Simulation summary

Crystal	Space group	Case	measured	Functional	Average volume per atom [Å³ per atom]
Br2GaI	P-1, #2	at 2 GPa	-	rVV10	30.9
AsB5N3P	Imm2, #44	-	-	GFN1-xTB (tight binding)	8.4
ClFRb	I4/mmm, #139	-	-	DFT (r2SCAN)	24.7
AgPdZr4	P4/mmm, #123	-	-	DFT (r2SCAN)	20.7
Ga2O4Zn spinel	-	-	-	GFN1-xTB (tight binding)	11.7
Nb2Sb3Ta	Imm2, #44	-	-	DFT-PBEsol	20.7
Cu3Ni3Sn2	Fmmm, #69	-	-	DFT-PBEsol	13.0
InNiRhSc	F-43m, #216	-	-	HSEsol	15.4
Ag2CuLu3O6	C2/m, #12	-	-	SevenNet-0 (machine-learned potential)	15.5
Ta2Pd	Fmmm	-	-	DFT (r2SCAN)	16.7
WMo2	P-1	-1.5% biaxial strain in the (010) plane	-	PET-MAD-S 1.6 (machine-learned potential)	15.6
BIn4Sb5	Imm2, #44	-	-	PET-OMAD-S (machine-learned potential)	30.5
Hf2N3Na	P-3m1, #164	-	-	DFT-PBEsol	12.5
ZrAl3-type InPd3	-	+2% uniaxial strain along [001]	-	DFT (r2SCAN)	16.0
Al2GaN3	P-3m1, #164	at 6 GPa	-	MS-PBEl	8.6
BeSb2Sn	I-42d, #122	-	-	hybrid DFT (HSE06)	27.9
AlBaH6Na	F-43m, #216	-	-	DFT (r2SCAN)	12.6
AgCNS	R3m	+1.5% uniaxial strain along [1-100]	unstrained AgCNS (C2/c): volume 17.71 Å³/atom (diffraction)	r2SCAN+SOC	22.7
GaHf2N	P63/mmc, #194	-	-	PET-OMat-S (machine-learned potential)	15.6
S9Sn4TeZr	P3m1, #156	-	-	HSE06+D3(BJ)	22.4
STi	I41md, #109	-	STi (R-3m): volume 14.86 Å³/atom (diffraction)	B3PW91	14.6
Br4I2K2LiSc	I4/m, #87	-1.5% biaxial strain in the (110) plane	-	r2SCAN+rVV10	30.6
β-GaS	P63/mmc, #194	started as P63/mmc	volume 21.57 Å³/atom (diffraction)	rev-vdW-DF2	21.8
CuSr	R-3m, #166	-1% uniaxial strain along [0001]	-	hybrid DFT (HSE06)	32.1
GaHf3In2Ir3Mg3	Imm2, #44	-	-	DFT-PBEsol	17.0
K2TeCl4	I4/mmm	-	-	hybrid DFT (HSE06)	32.7
LiO	P42/mnm	-0.8% uniaxial strain along [100]	unstrained LiO (P63/mmc): volume 8.47 Å³/atom (diffraction)	PET-OMat-S (machine-learned potential)	9.9
Al3AsGaN3	Cm, #8	-	-	DFT (LDA)	13.0
ordered Hg0.25Zn0.75O	P-4m2, #115	-	-	DFT-PBEsol	13.1
CGeNb2 MAX phase	-	-	-	PET-OMAD-S (machine-learned potential)	14.1
GaPt8	I4/mmm, #139	-	-	hybrid DFT (HSE06)	15.0
BeTe3Zn2	P3m1, #156	-	-	DFT-PBEsol	26.0